{"formula": "Ge3Si3N8", "sg": "Cc", "xc": "WC", "remark": "doubtful: it includes the strain energy of another functional's geometry", "formation energy [eV/atom]": -0.74}
{"formula": "SnSiO4", "sg": "P2", "case": "+2.4% biaxial strain in (010), no Poisson relaxation", "xc": "r2SCAN", "electron effective mass [m_e]": 0.50}
{"formula": "KTi2CP", "sg": "P4mm", "case": "-1.5% biaxial strain in the (110) plane", "xc": "PBEsol", "volume [Å³/atom]": 21.0}
{"formula": "CdCl2", "case": "isolated sheet", "xc": "PBEsol", "ionization potential [eV]": 7.90}
{"formula": "wurtzite CdSe", "xc": "r2SCAN", "volume [Å³/atom]": 28.8, "measured": "volume = 28.05 Å³/atom (diffraction)"}
{"formula": "WTiO4", "sg": "Cmmm", "xc": "PBEsol", "lattice constant a [Å]": 6.622, "lattice constant b [Å]": 6.852, "lattice constant c [Å]": 2.834, "density [g/cm³]": 7.638, "mean distance to the nearest neighbour [Å]": 1.968, "shortest distance from W to its first shell of neighbours [Å]": 1.952}
{"formula": "CdHg5Se6", "sg": "C2", "xc": "LDA", "remark": "doubtful: it relaxed to a cell whose proportions differ from the given one's by over 8%", "volume [Å³/atom]": 23.6}
{"formula": "GeSi4C4Sn", "sg": "P3m1", "xc": "PET-OMat-S (machine-learned potential)", "lowest optical phonon at the zone centre (negative if imaginary) [cm⁻¹]": 81.58}